Computed values

| Formula | Symmetry | Case | Functional | Result | observed |
|---|---|---|---|---|---|
| otavite (CdCO3) | R-3c | - | PET-OMAD-S (machine-learned potential) | shear modulus (Hill average) 35.62 GPa; Young's modulus (Hill average) 95.54 GPa; elastic constant C11 186.0 GPa; elastic constant C12 97.01 GPa; elastic constant C13 75.87 GPa; elastic constant C33 98.83 GPa | - |
| ordered FeSe1.5S0.5 | Pm | - | PBEsol | shear modulus (Hill average) 108.2 GPa; Young's modulus (Hill average) 259.9 GPa; highest zone-centre vibration of the computed cell 386.3 cm⁻¹; energy of mixing from FeS2 and FeSe2 in the Pnnm structure 21.10 meV/atom; Poisson's ratio (Hill average) 0.201; longitudinal speed of sound in a polycrystal 6.462 km/s | - |
| brucite-type CdH2O2 | - | +2% isotropic strain within the (0001) plane | PBE+D3(BJ) | shear modulus (Hill average) 23.20 GPa; Young's modulus (Hill average) 59.27 GPa; elastic constant C11 104.1 GPa; elastic constant C12 47.41 GPa; elastic constant C13 20.74 GPa | - |
| Al6TaTi | Cmmm | - | PET-OMAD-S (machine-learned potential) | shear modulus (Hill average) 88.01 GPa; Young's modulus (Hill average) 209.6 GPa; highest zone-centre vibration of the computed cell 369.7 cm⁻¹; energy of mixing from TiAl3 and TaAl3 in the I4/mmm structure -5.199 meV/atom; Poisson's ratio (Hill average) 0.191; longitudinal speed of sound in a polycrystal 6.654 km/s | - |
| NVZr | P4/nmm | - | PET-OMAD-S (machine-learned potential) | shear modulus (Hill average) 122.8 GPa; Young's modulus (Hill average) 307.8 GPa; elastic constant C11 360.1 GPa; elastic constant C12 167.8 GPa; elastic constant C13 107.3 GPa; elastic constant C33 387.0 GPa | - |
| Mo3N4Ti | Pm-3m | - | PET-OMat-S (machine-learned potential) | shear modulus (Hill average) 62.70 GPa; Young's modulus (Hill average) 174.2 GPa; elastic constant C11 503.4 GPa; elastic constant C12 141.7 GPa; elastic constant C44 24.96 GPa; Poisson's ratio (Hill average) 0.389 | - |
| CSi | P3m1 | - | PBEsol | shear modulus (Hill average) 186.1 GPa; Young's modulus (Hill average) 436.1 GPa; energy relative to the zinc blende structure -0.17 meV/atom; Poisson's ratio (Hill average) 0.172; Vickers hardness (empirical estimate) 28.10 GPa | CSi (6H, P63mc): Knoop hardness 2480 kgf/mm²; CSi (alpha, P63mc): shear modulus 180 GPa (ceramic, 298 K, sintered, nearly fully dense, B and C sintering aids); CSi (α, P63mc): Young's modulus 466 GPa (ceramic, sintered, Hexoloy), Poisson's ratio 0.19 (ceramic) |
| half-Heusler BiMgNi | - | - | PET-OMAD-S (machine-learned potential) | shear modulus (Hill average) 40.69 GPa; Young's modulus (Hill average) 102.7 GPa; elastic constant C11 129.5 GPa; elastic constant C12 42.98 GPa; elastic constant C44 39.06 GPa; Poisson's ratio (Hill average) 0.262 | - |
| Sr2PdSe3 | Immm | - | SevenNet-l3i5 (machine-learned potential) | shear modulus (Hill average) 19.88 GPa; Young's modulus (Hill average) 52.05 GPa; Poisson's ratio (Hill average) 0.309; longitudinal speed of sound in a polycrystal 3.742 km/s; transverse speed of sound in a polycrystal 1.967 km/s; elastic Debye temperature 215.8 K | - |
| rock-salt BrNa | - | at p = 2 GPa | PET-OMAD-S (machine-learned potential) | shear modulus (Hill average) 15.13 GPa; Young's modulus (Hill average) 38.96 GPa; elastic constant C11 66.81 GPa; elastic constant C12 12.37 GPa; elastic constant C44 9.99 GPa; Poisson's ratio (Hill average) 0.287 | BrNa (Fm-3m) at ambient pressure: C11 40.37 GPa (single crystal, 298 K), C12 9.95 GPa (single crystal, 240 K); BrNa (cubic, Fm-3m) at ambient pressure: Young's modulus 28 GPa (polycrystal, 293 K), Poisson's ratio 0.26 (293 K, polycrystal average from single-crystal data); BrNa (rock salt, Fm-3m) at ambient pressure: shear modulus 11.57 GPa (295 K, Hill average of single-crystal elastic constants, ultrasonic pulse); BrNa (rock-salt, Fm-3m) at ambient pressure: C44 9.7 GPa (single crystal, 293 K) |
| zircon-type O4VY | - | - | PBEsol | shear modulus (Hill average) 50.70 GPa; Young's modulus (Hill average) 135.5 GPa; elastic constant C11 248.0 GPa; elastic constant C12 50.60 GPa; elastic constant C13 87.23 GPa; elastic constant C33 316.1 GPa | Young's modulus 133 GPa, C11 244.5 GPa (zircon, 300 K, ultrasonic), C12 48.9 GPa, C13 81.2 GPa, C33 313.7 GPa (zircon, 300 K, ultrasonic) |
| CuAu-ordered GaAs0.5P0.5 | P-4m2 | - | PET-OMAD-S (machine-learned potential) | shear modulus (Hill average) 40.70 GPa; Young's modulus (Hill average) 102.7 GPa; elastic constant C11 134.9 GPa; elastic constant C12 27.62 GPa; elastic constant C13 53.23 GPa; elastic constant C33 106.5 GPa | - |
| ordered Cd0.25Hg0.75S | Cm | - | PET-OMAD-S (machine-learned potential) | shear modulus (Hill average) 13.98 GPa; Young's modulus (Hill average) 38.87 GPa; highest zone-centre vibration of the computed cell 287.8 cm⁻¹; energy of mixing from CdS and HgS in the P63mc structure 2.050 meV/atom; Poisson's ratio (Hill average) 0.390; longitudinal speed of sound in a polycrystal 3.342 km/s | - |
| Al2MoN2Ti3 | P3m1 | - | MACE-MPA-0 (machine-learned potential) | shear modulus (Hill average) 111.2 GPa; Young's modulus (Hill average) 276.1 GPa; elastic constant C11 305.2 GPa; elastic constant C12 89.31 GPa; elastic constant C13 120.0 GPa; elastic constant C33 343.6 GPa | - |
| C2HfTa | P-3m1 | - | SevenNet-l3i5 (machine-learned potential) | shear modulus (Hill average) 142.1 GPa; Young's modulus (Hill average) 361.8 GPa; elastic constant C11 463.4 GPa; elastic constant C12 137.2 GPa; elastic constant C13 149.6 GPa; elastic constant C33 617.5 GPa | C2HfTa (alloy, Fm-3m): Young's modulus 549 GPa (95.7% dense) |
| HfTi3Ni4Sn4 | P-43m | - | PET-OMAD-S (machine-learned potential) | shear modulus (Hill average) 69.91 GPa; Young's modulus (Hill average) 177.9 GPa; highest zone-centre vibration of the computed cell 261.5 cm⁻¹; energy of mixing from HfNiSn and TiNiSn in the F-43m structure 7.543 meV/atom; Poisson's ratio (Hill average) 0.272; longitudinal speed of sound in a polycrystal 5.198 km/s | - |
| diamond (C) | - | - | LDA | shear modulus (Hill average) 543.8 GPa; Young's modulus (Hill average) 1173 GPa; elastic constant C11 1100 GPa; elastic constant C12 145.2 GPa; elastic constant C44 593.0 GPa; highest zone-centre vibration of the computed cell 1322 cm⁻¹ | shear modulus 534 GPa (diamond, natural diamond), Young's modulus 1000 GPa (diamond, type IIa), C11 1040 GPa (diamond), C12 124 GPa (diamond, single crystal, 298 K, adiabatic), C44 578 GPa (diamond, single crystal, 298 K) |
| rhombohedral N3Na | - | - | SevenNet-0 (machine-learned potential) | shear modulus (Hill average) 12.07 GPa; Young's modulus (Hill average) 31.58 GPa; elastic constant C11 36.16 GPa; elastic constant C12 12.07 GPa; elastic constant C13 19.88 GPa; elastic constant C33 102.1 GPa | - |
| rock-salt CsCl | Fm-3m | - | PBEsol | shear modulus (Hill average) 6.65 GPa; Young's modulus (Hill average) 17.36 GPa; elastic constant C11 34.08 GPa; elastic constant C12 5.20 GPa; elastic constant C44 3.72 GPa | CsCl (cubic, Pm-3m): shear modulus 10 GPa (polycrystal, 293 K), Young's modulus 25 GPa (293 K, polycrystal average from single-crystal data) |
| N2NbTi | P4/nmm | - | PET-MAD-S 1.6 (machine-learned potential) | shear modulus (Hill average) 123.3 GPa; Young's modulus (Hill average) 322.2 GPa; elastic constant C11 435.0 GPa; elastic constant C12 263.9 GPa; elastic constant C13 147.3 GPa; elastic constant C33 520.9 GPa | - |
| ordered Hg0.5Zn0.5S | P3m1 | - | PET-OMAD-S (machine-learned potential) | shear modulus (Hill average) 22.08 GPa; Young's modulus (Hill average) 59.49 GPa; elastic constant C11 89.39 GPa; elastic constant C12 49.95 GPa; elastic constant C13 46.77 GPa; elastic constant C33 123.2 GPa | - |
| half-Heusler NiSbY | - | - | PET-OMAD-S (machine-learned potential) | shear modulus (Hill average) 58.04 GPa; Young's modulus (Hill average) 145.0 GPa; elastic constant C11 196.7 GPa; elastic constant C12 46.39 GPa; elastic constant C44 48.79 GPa; highest zone-centre vibration of the computed cell 206.5 cm⁻¹ | - |
| AsNaSn | P6_3mc | - | PBEsol | shear modulus (Hill average) 17.54 GPa; Young's modulus (Hill average) 43.88 GPa; elastic constant C11 69.38 GPa; elastic constant C12 17.58 GPa; elastic constant C13 16.75 GPa | - |
| AlSb | F-43m | -1.5% [110] uniaxial strain | PBEsol | shear modulus (Hill average) 29.20 GPa; Young's modulus (Hill average) 74.59 GPa; energy relative to the unstrained cell 1.696 meV/atom; uniaxial stress, positive in tension -1.200 GPa; Poisson's ratio (Hill average) 0.277 | unstrained AlSb (F-43m): shear modulus 31.9 GPa, Poisson's ratio 0.26 (polycrystal, 298 K); unstrained AlSb (zincblende, F-43m): Young's modulus 79.4 GPa (isotropic polycrystal average) |
| C15 LaPt2 | Fd-3m | - | PET-MAD-S 1.6 (machine-learned potential) | shear modulus (Hill average) 39.26 GPa; Young's modulus (Hill average) 106.9 GPa; elastic constant C11 162.2 GPa; elastic constant C12 111.2 GPa; elastic constant C44 52.38 GPa; Poisson's ratio (Hill average) 0.361 | - |
| Cu2LiSi | Fm-3m | - | PET-OMAD-S (machine-learned potential) | shear modulus (Hill average) 49.90 GPa; Young's modulus (Hill average) 129.8 GPa; elastic constant C11 132.4 GPa; elastic constant C12 96.30 GPa; elastic constant C44 95.74 GPa; Poisson's ratio (Hill average) 0.300 | - |
| LiZn3 | P6_3/mmc | - | PET-OMAD-S (machine-learned potential) | shear modulus (Hill average) 35.20 GPa; Young's modulus (Hill average) 89.61 GPa; elastic constant C11 104.0 GPa; elastic constant C12 59.45 GPa; elastic constant C13 31.39 GPa; elastic constant C33 139.8 GPa | - |
| ordered Cs0.25Rb0.75Br | Pm-3m | - | PBEsol | shear modulus (Hill average) 6.51 GPa; Young's modulus (Hill average) 16.83 GPa; highest zone-centre vibration of the computed cell 98.52 cm⁻¹; energy of mixing from RbBr and CsBr in the Fm-3m structure 7.614 meV/atom; Poisson's ratio (Hill average) 0.292; longitudinal speed of sound in a polycrystal 2.512 km/s | - |
| BiCa2 | I4/mmm | - | PET-OMAD-S (machine-learned potential) | shear modulus (Hill average) 23.74 GPa; Young's modulus (Hill average) 57.16 GPa; elastic constant C11 57.59 GPa; elastic constant C12 15.88 GPa; elastic constant C13 15.22 GPa; elastic constant C33 85.75 GPa | - |
| ZnTe | F-43m | +1% uniaxial strain along [111] | PBEsol | shear modulus (Hill average) 24.10 GPa; Young's modulus (Hill average) 62.37 GPa; energy relative to the unstrained cell 0.374 meV/atom; Poisson's ratio (Hill average) 0.294; longitudinal speed of sound in a polycrystal 3.802 km/s | unstrained ZnTe (F-43m): shear modulus 23.4 GPa, Young's modulus 61.3 GPa (bulk sample, nanoindentation), Poisson's ratio 0.3 (isotropic average of measured elastic constants), longitudinal speed of sound 3.8 km/s (298 K) |
| B2 AlIr | Pm-3m | - | PBEsol | shear modulus (Hill average) 101.2 GPa; Young's modulus (Hill average) 267.4 GPa; elastic constant C11 333.3 GPa; elastic constant C12 207.6 GPa; elastic constant C44 139.2 GPa; Poisson's ratio (Hill average) 0.321 | - |
| zinc-blende CdTe | F-43m | +0.8% uniaxial strain along [110] | PBEsol | shear modulus (Hill average) 14.08 GPa; Young's modulus (Hill average) 37.88 GPa; energy relative to the unstrained cell 0.237 meV/atom; uniaxial stress, positive in tension 0.313 GPa; Poisson's ratio (Hill average) 0.346 | unstrained CdTe (F-43m): shear modulus 14.2 GPa, Young's modulus 37.3 GPa; unstrained CdTe (zincblende, F-43m): Poisson's ratio 0.41 |